Simulation summary

At the DFT-LDA level, Ti4CN3 in C2/m (under biaxial strain of +1.2% in the (001) plane) shows a calculated bandgap energy of 0.00 eV.
According to PBEsol+D3(BJ), Al3P2As in Imm2 (under biaxial strain of +2.4% in the (001) plane) has a calculated bandgap energy of 1.13 eV.
At the DFT (PBE) level, GaNi2As in Pmc2_1 shows a calculated bandgap energy of 0.00 eV.
At the PBEsol+D3 level, ordered In0.5Al0.5N in P3m1 (under biaxial strain of -2% in the (0001) plane) shows a calculated bandgap energy of 0.19 eV. Measurements on In0.5Al0.5N (alloy, wurtzite, P63mc) find an optical gap of 2.56 eV (film, sputtered on sapphire, degenerate n-type 10^20-10^21 cm-3, Burstein-Moss shifted).
At the r2SCAN+rVV10 level, Ca2TiSnO6 in P4/mmm shows a calculated bandgap energy of 2.19 eV.
At the DFT-LDA level, Co3YB2 in P6/mmm (under biaxial strain of +3% in the (0001) plane) shows a calculated bandgap energy of 0.00 eV. Measurements on unstrained Co3YB2 (P6/mmm) find a band gap of 0 eV (a metal, no gap).
According to HSE03, lanthanum orthotantalate (LaTaO4) in C2/c has a calculated bandgap energy of 5.35 eV.
At the DFT (PBE) level, Ga4InN3Sb2 in Cm shows a calculated bandgap energy of 0.00 eV.
According to WC, Cd2YGe2 in P-3m1 has a calculated bandgap energy of 0.00 eV.
At the HSE06@PBE level, ordered Ge0.25Si0.75O2 in C2 shows a calculated bandgap energy of 6.58 eV.
According to WC, TiSiC2 in P6_3mc has a calculated bandgap energy of 1.13 eV.
At the LDA (VWN) level, WHf in Pm-3m (under biaxial strain of +1.6% in the (110) plane) shows a calculated bandgap energy of 0.00 eV.
According to HSE06@PBE, magnesium aluminium oxide spinel in Fd-3m (at 1.5 gigapascals) has a calculated bandgap energy of 7.16 eV.
According to HSE06@PBE, MoSSe in P3m1 (under biaxial strain of +1.5% in the (0001) plane, other dimensions fixed) has a calculated bandgap energy of 0.81 eV. Measurements on MoSSe (P3m1) find an optical gap of 1.68 eV (film, 1 layer, photoluminescence).
According to PBE0@PBE, Hg2SO4 in P2/c (-3% biaxial strain in the (001) plane) has a calculated bandgap energy of 3.98 eV.
According to DFT (PBE), Ni2Ru3 in P-3m1 has a calculated bandgap energy of 0.00 eV.
At the revTPSS level, C3Si2 in R3m (under biaxial strain of -1% in the (11-20) plane) (remark: doubtful: the gap is so narrow that the bands may be crossed or inverted) shows a calculated bandgap energy of 0.10 eV.
According to HSE06@PBE, Zn2MgO3 in P3m1 (at 4 gigapascals) has a calculated bandgap energy of 3.04 eV. Experimentally, Zn2MgO3 (alloy, P63mc) has a band gap of 3.99 eV (film, optical transmission).
At the DFT (PBEsol) level, ordered Ge0.5Si0.5O2 in C2/m (at 1.5 gigapascals) shows a calculated bandgap energy of 3.03 eV.
According to HSE06 hybrid DFT, Sc2Ge2S5 in P-3m1 has a calculated bandgap energy of 1.37 eV.
According to AM05, ZnPdTi2 in P4/mmm has a calculated bandgap energy of 0.00 eV.
At the RPBE level, NbHf3N4 in R-3m (under biaxial strain of -1% in the (0001) plane) shows a calculated bandgap energy of 0.00 eV.
At the PBEsol0 level, NiRbI3 in P6_3/mmc shows a calculated bandgap energy of 2.95 eV.
At the DFT (PBE) level, Sc2ZnSnO6 in P-6m2 (on the lattice of Sc2CdSnO6) shows a calculated bandgap energy of 0.24 eV.
According to DFT (PBEsol), ordered Si0.125Ge0.875 in Pmm2 (under biaxial strain of +1% in the (100) plane) has a calculated bandgap energy of 0.00 eV.
According to PBE0, ordered Si0.5Ge0.5 in Ama2 (uniaxial [100] strain of -1.6%) has a calculated bandgap energy of 1.51 eV. Experimentally, Si0.5Ge0.5 (alloy, amorphous) has an optical gap of 1.45 eV (film, hydrogenated a-Si,Ge:H, about 50 at.% Ge, glow discharge, Tauc plot).
According to DFT (PBE), TiPtSSe3 in P3m1 (on the lattice of HfPtSSe3) has a calculated bandgap energy of 0.00 eV.
At the DFT (PBEsol) level, MoTi3N4 in Cmmm shows a calculated bandgap energy of 0.00 eV.
At the LDA (VWN) level, a sheet of BN (+2.4% biaxial strain in its plane) shows a calculated bandgap energy of 4.39 eV.
According to AM05+U, V2LaKO6 in P4/mmm has a calculated bandgap energy of 0.00 eV.
According to GW (G₀W₀@PBE), WMoO6 in Amm2 (+3% uniaxial strain along [010]) has a calculated bandgap energy of 2.84 eV.
At the GFN1-xTB (tight binding) level, AlB5N5P in P3m1 (at 6 gigapascals) (remark: doubtful: it relaxed to a cell whose proportions differ from the given one's by over 8%) shows a calculated bandgap energy of 0.00 eV.